Within PBEsol, a 2D sheet of MgAl2H8 (isotropic in-plane strain of +1.5%) is found to have a CBM depth below vacuum of 3.37 eV. Within PBE, WMoN2 (P-3m1) is found to have a volume of 10.2 Å³ per atom. NbN (I41md) ((001) in-plane biaxial strain of -0.75%) was studied in PBEsol, where its calculated VBM–CBM gap equals 0.21 eV. Experimentally, unstrained NbN (Fm-3m) has a band gap of 0 eV (a metal, no gap). Within PBEsol, HfN (P63mc) (at 5 gigapascals) is found to have a volume of 14.0 Å³ per atom. In the lab, HfN (Fm-3m) at ambient pressure shows a volume of 11.53 Å³/atom (diffraction). Within PBE, Co4In3Al7 (P63/mmc) is found to have a volume of 15.3 Å³ per atom. A sheet of CrTaSe4 (+1.6% uniaxial strain along a shortest lattice vector, other dimensions held) was studied in MACE-MPA-0 (machine-learned potential), where its E(ε) − E(0) equals 1.667 meV per atom and its σ_2D (uniaxial, tensile positive) equals 0.915 N/m. Al2PAs (P3m1) ((0001) plane strained biaxially by +1.5%, remaining dimensions unchanged) was studied in r2SCAN, where its mean distance to the closest neighbouring atom equals 2.417 angstrom, its min. Al–1NN distance equals 2.385 angstrom and its longest Al bond length in the first coordination shell equals 2.469 angstrom. TaSbO5 (I4mm) (at 2.5 gigapascals) was studied in HSE06@PBE, where its calculated VBM–CBM gap equals 3.75 eV.